Calculated properties

ordered HgTe0.5S0.5 [No. 122] by HSE06 with spin-orbit coupling => E_inv (HSE06, negative for inverted bands) -0.12 eV
PtS8W2Zn [No. 132] by r2SCAN meta-GGA => calculated Kane energy at the minimum direct band gap 0.00 eV
F7PSi [No. 31], (210) slab by r²SCAN+rVV10 => surface energy 0.12 J m-2
CaMnF4 [I41/a] by r2SCAN meta-GGA => average volume per atom 12.9 Å³ per atom
InCr2Te4 [Fd-3m], (111) surface by r2SCAN meta-GGA => vacuum work function 4.36 eV
BeBCN3 [P63/m] by HSE06 hybrid DFT => calculated minimum direct band gap 3.38 eV, mass per unit volume 1.81 g/cm3
Ba2AgScO4 [P4/mmm] by a thermal average over PBEsol's bands (fitted to HSE06's, with spin-orbit coupling) => n-type conductivity effective mass from HSE06 bands 1.338 m_0
ordered Hf0.5Ti0.5TaRe2 [No. 123] by r2SCAN meta-GGA => enthalpy of formation -0.47 eV atom⁻¹
BiGaSn2 [No. 122] by r²SCAN+rVV10 => B0 44 GPa
Ti3Ru3AsP2 [P3] by anisotropic Eliashberg theory in PBEsol => Tc obtained by solving the anisotropic Eliashberg equations 16.6 K
B2C2Hf3 [No. 166] by r2SCAN meta-GGA => mass per unit volume 12.08 g/cm3, energy relative to the most stable decomposition products 36 meV atom⁻¹, cohesive energy Ec 7.75 eV atom⁻¹, D(EF) 0.15 per eV per atom
Fe4HfMn [No. 216] by DFT (PBEsol) => ρph(300 K) along the most conductive axis 19.15 μΩ·cm, average current spin polarisation with electron–phonon scattering alone -13 %, magnitude of the mean spin polarization P of the phonon-limited conductivity 13 %, largest phonon-limited transport spin polarisation along any direction 13 %
MoO2Cl2 [R32] by r2SCAN meta-GGA => enthalpy of formation -1.62 eV atom⁻¹; vs experiment: MoO2Cl2 (phase not stated): formation enthalpy -717.1 kJ/mol, or -1.486 eV/atom (298 K)
AgCuSiTe3 [No. 9] by HSE06 hybrid DFT => calculated minimum direct band gap 0.87 eV
Sc3TaS7 [R-3] by HSE06 hybrid DFT => calculated minimum direct band gap 1.37 eV
GaGeNi3Zn [No. 187] by r2SCAN meta-GGA => mass per unit volume 7.70 g/cm3, energy relative to the most stable decomposition products 24 meV atom⁻¹, cohesive energy Ec 3.98 eV atom⁻¹, D(EF) 0.46 per eV per atom
LaAcO2Te [Cmcm] by r2SCAN meta-GGA => clamped-ion permittivity ε∞ computed with the r2SCAN functional 5.88
InBi (indium bismuthide) [No. 187] by DFT (PBEsol) => enthalpy of formation 0.09 eV atom⁻¹
HgAs2 [P43212], (110) surface by r2SCAN meta-GGA (remark: may be polar) => surface energy 0.46 J m-2
hauerite (manganese disulfide) [No. 205] by HSE06 hybrid DFT => calculated bandgap 2.21 eV; vs experiment: band gap 2.0 eV (approximate value quoted from Zhou et al.)
N3TaZn2 [No. 36] by Boltzmann equation in the hybrid HSE06 => κC/(κP + κC) at 300 K (phonon BTE, HSE06) 0.87 %, HSE06 Boltzmann-transport lattice thermal conductivity anisotropy (highest/lowest direction) at 300 K 1.17, HSE06 Boltzmann-transport lattice thermal conductivity κl along the poorest-conducting direction at 300 K 20.47 W m⁻¹ K⁻¹, mean frequency-normalised phonon linewidth at 300 K from HSE06 Boltzmann transport 0.98 %, orientation-averaged phonon thermal conductivity at 300 K calculated with the HSE06 hybrid functional 21.86 W m⁻¹ K⁻¹
AgO6SbTe [No. 33] by r2SCAN meta-GGA => enthalpy of formation -1.06 eV atom⁻¹
Mg3SeTe2 [No. 9] by HSEsol => enthalpy of formation -1.14 eV atom⁻¹
O7Te2W [No. 31] by r²SCAN+D4 => frequency of the softest optical mode at the Brillouin-zone center 41 cm-1, highest zone-centre vibrational frequency including the LO shift 946 cm-1, out-of-plane ε0 15.21
Mg5Sb12Sn6Zn [No. 82], (118) slab by r2SCAN meta-GGA (remark: perhaps lowered by a distortion) => surface energy 0.57 J m-2
InLa6Mg [No. 123] by r2SCAN meta-GGA => B0 30 GPa
B2MoO6Y [No. 148], temperature: 300 by r2SCAN meta-GGA (remark: without scattering by spins) => maximum directional lattice thermal conductivity at 300 K from the Boltzmann transport equation with r2SCAN 12.28 W m⁻¹ K⁻¹, average LTC at 300 K excluding isotope scattering, from r2SCAN Boltzmann transport calculations 11.96 W m⁻¹ K⁻¹, κ_lat along the a axis at 300 K from the phonon Boltzmann equation in r2SCAN 12.28 W m⁻¹ K⁻¹, r2SCAN lattice thermal conductivity κL in the b direction at 300 K from the phonon Boltzmann equation 12.28 W m⁻¹ K⁻¹, phonon thermal conductivity along the c axis at 300 K from r2SCAN Boltzmann transport calculations 10.68 W m⁻¹ K⁻¹
CaCo2O4 [P21/m] by r²SCAN+rVV10 => shear modulus of elasticity 78 GPa, Young modulus 203 GPa
AsO6Sb3 [No. 4] by Meep, on r²SCAN+rVV10 with the gap of HSE06 => wire-grid polarisation extinction ratio for 193 nm light 38.8 dB, transmittance of the wire-grid polariser at a wavelength of 193 nm 25 %
ZrI2 (zirconium diiodide) [No. 194] by r²SCAN+D4 => shear modulus of elasticity 18 GPa, Young modulus 43 GPa
(PH4)Cl·3HF [P1] by r²SCAN+rVV10 => shear modulus of elasticity 5 GPa, Young modulus 14 GPa
Li3MgSbO5 [P-1] by r2SCAN meta-GGA => mass per unit volume 4.36 g/cm3